Computed values

| formula | symmetry | case | observed | method | remark | result |
|---|---|---|---|---|---|---|
| ordered Cd0.5Hg0.5I2 | No. 115 | -2.25% biaxial strain in the (001) plane | - | PBE+D3 | - | V/N 41 A^3/atom |
| zinc-blende gallium nitride | - | +2.25% uniaxial strain along [111], other dimensions held | unstrained GaN (zincblende, F-43m): static permittivity = 9.4 (300 K) | DFT-PBE | - | static εr 12 |
| Ge2As2Te5 | No. 164 | - | - | rev-vdW-DF2 | - | V/N 28 A^3/atom |
| LiCaCuAl | F-43m | - | - | SevenNet-l3i5 (machine-learned potential) | - | compression modulus 49 GPa |
| BaPtBi | No. 187 | at 2 GPa | - | DFT-PBEsol | - | lattice parameter a 4.683 angstrom; ρ 10.34 g/cc; avg. NN distance rNN 2.983 angstrom |
| germanium telluride | - | isolated sheet | - | SevenNet-l3i5 (machine-learned potential) | doubtful: it relaxed to a cell whose proportions differ from the given one's by over 8%; without LO-TO splitting | highest phonon wavenumber at q = 0 (without LO–TO splitting) 176 cm⁻¹ |
| CSi9 | No. 119 | - | - | LAK | doubtful: it includes the strain energy of another functional's geometry | ΔHf 0.2 eV atom⁻¹ |
| 1T-hafnium diselenide | No. 164 | +1.6% biaxial strain in the (0001) plane | unstrained HfSe2 (1T, P-3m1): smallest direct gap = 2.02 eV (reflectivity) | B3PW91 | - | calculated minimum direct energy gap 2.503 eV |